DFT results

Formula & Space group & experiment & Functional & Remark & Result \\
\hline
lithium hexafluoroplumbate & P4₂/mnm & - & HSEsol & - & volume 12 A^3/atom \\
LiZnMn₂Te₄ & I-4 & - & PBE & - & ΔEf -0.3 eV per atom \\
aluminum iodide & P2₁/c & volume = 41.17 Å³/atom (diffraction) & r2SCAN+D4 & - & volume 43 A^3/atom \\
Ti₇F₂₇ & P1 & - & r2SCAN+U & - & ΔEf -3.6 eV per atom \\
yttrium niobate & I4₁/amd & YNbO4 (C2/c): density = 5.52 g/cm³ & r²SCAN & - & density ρ 4.67 g/cc; E_hull (compound itself excluded from the hull) 121 meV/atom; cohesive energy 6.99 eV per atom \\
Fe₂ZnGaAl₄ & Cmmm & - & r²SCAN & the magnetic order is undecided & largest local moment 1.36 μ_B; saturation magnetization 0.00 T; E(lowest non-FM order) − E(FM) -2 meV per magnetic atom \\
Mg₂ScRuO₆ & P1 & - & r²SCAN & - & ΔEf -2.5 eV per atom \\
Li₂NiO₂ & Immm & - & r2SCAN+rVV10 & - & bulk modulus K 112 GPa \\
Nd₂SiO₄S & P2/c & - & PBE & - & ΔEf -3.0 eV per atom \\
HfONH & I4/m & - & HSE06 & - & calculated VBM–CBM gap 4.2 eV \\
Mn3Rh3S8 & R-3m & - & r2SCAN+rVV10 & - & density ρ 4.85 g/cc; E_hull (compound itself excluded from the hull) 18 meV/atom; cohesive energy 4.56 eV per atom; density of states at the Fermi level 0.22 per eV per atom \\
LiFeF₄ & I4₁md & - & r2SCAN+U & - & largest altermagnetic band splitting 0.27 eV; average altermagnetic spin splitting 0.057 eV \\
beryllium silicate & I-4 & Be2SiO4 (R-3): formation enthalpy = -2149.3 kJ/mol (298.15 K) & r²SCAN & - & ΔEf -2.9 eV per atom \\
CsCuF₆ & Pnnm & - & r²SCAN & - & density ρ 3.80 g/cc; E_hull (compound itself excluded from the hull) 22 meV/atom; cohesive energy 2.89 eV per atom \\
Sr₂LaInS₄ & P4/mmm & - & r2SCAN+rVV10 & - & density ρ 4.40 g/cc; cohesive energy 4.87 eV per atom; density of states at the Fermi level 0.272 per eV per atom \\
CeVB₄ & P6/mmm & - & r²SCAN & - & magnetic moment per atom 0.0 Bohr magnetons per atom \\